Comparing methods with experiment: superconducting temperature

CeCo4B4-type YRh4B4
- experiment: 11.34 K
- experiment: 11.3 K (CeCo4B4 type)
- experiment: 10.8 K (CeCo4B4 type)
- calculated, r²SCAN: 13 K
- calculated, r²SCAN, by McMillan's formula: 14 K
- calculated, isotropic Eliashberg theory in PBEsol: 12.3 K
- calculated, r²SCAN, by Allen and Dynes formula: 15 K
- calculated, anisotropic Eliashberg theory in PBEsol: 13 K

tetragonal LaC2 (I4/mmm)
- experiment: 1.61 K
- calculated, r²SCAN, by Allen and Dynes formula: 1.5 K
- calculated, r²SCAN, by McMillan's formula: 1.5 K
- calculated, r²SCAN: 1.2 K

LuNi2B2C (I4/mmm)
- experiment: 16 K (approximate)
- calculated, r²SCAN: 19 K
- calculated, isotropic Eliashberg theory in PBEsol: 9.9 K
- calculated, anisotropic Eliashberg theory in r²SCAN: 21.8 K
- calculated, isotropic Eliashberg theory in r²SCAN: 19.1 K
- calculated, r²SCAN, by Allen and Dynes formula: 22 K
- calculated, r²SCAN, by McMillan's formula: 20 K
- calculated, anisotropic Eliashberg theory in PBEsol: 13.9 K

CuAu-type NaBi
- experiment: 2.25 K (L1_0)
- experiment: 2.2 K (half of normal resistance lost)
- experiment: 2.22 K
- calculated, PBEsol with spin–orbit coupling, by Allen and Dynes formula: 0.42 K
- calculated, PBEsol with spin–orbit coupling, by McMillan's formula: 0.41 K
- calculated, PBEsol with spin–orbit coupling: 0.37 K
- calculated, isotropic Eliashberg theory in PBEsol: 2.5 K
- calculated, anisotropic Eliashberg theory in PBEsol: 4.2 K